{"formula": "HfReSe3Te", "sg": "Pm", "xc": "r2SCAN+rVV10", "average nearest-neighbor distance at the 6-coordinate Re site [Å]": 2.602}
{"formula": "zinc-blende cadmium(II) sulfide", "sg": "F-43m", "case": "uniaxial strain ε = +1% along [110]", "xc": "DFT-r2SCAN", "cell volume per atom [Å^3/atom]": 25.4, "experimental value": "unstrained CdS (F-43m): volume 24.81 Å³/atom (diffraction)"}
{"formula": "C38H40Cl6N6O2S2", "sg": "P-1", "case": "P = 1 GPa", "xc": "DFT (LDA)", "remark": "doubtful: the cell isn't fully relaxed", "conduction-band effective mass [m0]": 0.78}
{"formula": "Ruddlesden–Popper Sr3V2O7", "sg": "I4/mmm", "xc": "DFT-PBEsol", "remark": "doubtful", "cell volume per atom [Å^3/atom]": 12.1}
{"formula": "lead ferrotantalate (Pb2FeTaO6)", "sg": "P4/mmm", "case": "(110) in-plane biaxial strain of -2.4%", "xc": "DFT-PBEsol", "remark": "not the ground state", "density of states within about 0.2 eV of the Fermi energy [states/eV per atom]": 0.329, "spin polarization near EF [%]": -54.79, "largest local magnetic moment (spin contribution) [μ_B]": 2.536, "experimental value": "unstrained Pb2FeTaO6 (alloy, R3m): ordered moment 3.08 μB (for Fe, 10 K, neutron powder diffraction)"}
{"formula": "Sc2PdAu", "sg": "P4/mmm", "xc": "PET-OMat-S (machine-learned potential)", "lowest q = 0 optical phonon frequency ν_opt (minus sign if imaginary) [cm-1]": 26.79}
{"formula": "Sb2O2Se", "sg": "Immm", "case": "P = 2 GPa", "xc": "MS2", "density of states within about 0.2 eV of the Fermi energy [states/eV per atom]": 0.093}
{"formula": "Ti2Ni2Zn3", "sg": "C2/m", "xc": "MACE-MPA-0 (machine-learned potential)", "bulk modulus K [GPa]": 113}
{"formula": "Pb3CdS4", "sg": "Imma", "xc": "sX-LDA", "calculated Eg [eV]": 0.94}
{"formula": "FePbTeO6", "sg": "P-31m", "xc": "DFT (LDA)", "net magnetization [Bohr magnetons per atom]": 0.25}
{"formula": "YNiCu", "sg": "Pmma", "case": "(100) in-plane biaxial strain of +2%", "xc": "DFT-r2SCAN", "lattice parameter a [Å]": 3.926, "b-axis lattice constant [Å]": 3.776, "lattice parameter c [Å]": 7.262, "D_calc [g/cm³]": 6.513, "average nearest-neighbour interatomic distance [Å]": 2.533, "distance from yttrium to the closest atom in its first coordination shell [Å]": 2.936}
{"formula": "Mg2Ta2O7", "sg": "C2/m", "xc": "DFT-r2SCAN", "ΔEf [eV atom⁻¹]": -3.07}
{"formula": "Gd2CN2O2", "sg": "P-3m1", "case": "(0001) in-plane biaxial strain of +1.6%, no out-of-plane cell relaxation", "xc": "DFT-HSE06", "net magnetization [Bohr magnetons per atom]": 2.00}
{"formula": "Nb2GeSTe", "sg": "P3m1", "xc": "rev-vdW-DF2", "ΔEf [eV atom⁻¹]": -0.51}
{"formula": "C4H5N3O5", "sg": "P-1", "xc": "rVV10", "remark": "doubtful", "conduction-band effective mass [m0]": 5.37}
{"formula": "tetragonal Nb5Ge3", "case": "P = 10 GPa", "xc": "DFT-PBEsol", "density of states within about 0.4 eV of the Fermi energy [states/eV per atom]": 0.430}